Computed values

cubic scandium(III) nitride by revTPSS -> formation energy from the elements -2.04 eV/atom; vs experiment: formation enthalpy -313.8 kJ/mol (298.15 K)
Ni3Ti-type HfPd3 by MACE-MPA-0 (a learned potential that was trained on PBE), at its own relaxed structure and not DFT's -> formation energy from the elements -0.87 eV/atom; vs experiment: formation enthalpy -0.9172 eV/atom (powder, direct synthesis calorimetry)
hexagonal beryllium (Be) (P63/mmc) by BEEF-vdW -> stiffness matrix element C33 410 GPa, stiffness matrix element C44 167 GPa, stiffness matrix element C66 137 GPa; vs experiment: C33 336.4 GPa (hcp, single crystal, 298 K), C44 163 GPa (hcp, 298 K), C66 132.8 GPa (hcp, 300 K)
Magnéli phase tetratitanium heptaoxide by PBE -> volume per atom 10.7 A^3/atom; vs experiment: volume 10.59 Å³/atom (diffraction)
1T-HfTe2 (P-3m1) by r2SCAN+rVV10, corrected for spin-orbit coupling -> formation energy from the elements -0.98 eV/atom
orthorhombic TlHgCl3 (thallium mercury chloride) (Pnma) by r2SCAN+D3 (remark: D3 may have made this false) -> volume per atom 27.6 A^3/atom
Th3P4-type La3Se4 by r2SCAN+D3 -> a-axis lattice constant 9.048 Å; vs experiment: a = 9.06 Å (diffraction)
scheelite-type strontium molybdate(VI) (I41/a) by BLYP -> formation energy from the elements -2.75 eV/atom; vs experiment: formation enthalpy -1544 kJ/mol, or -2.667 eV/atom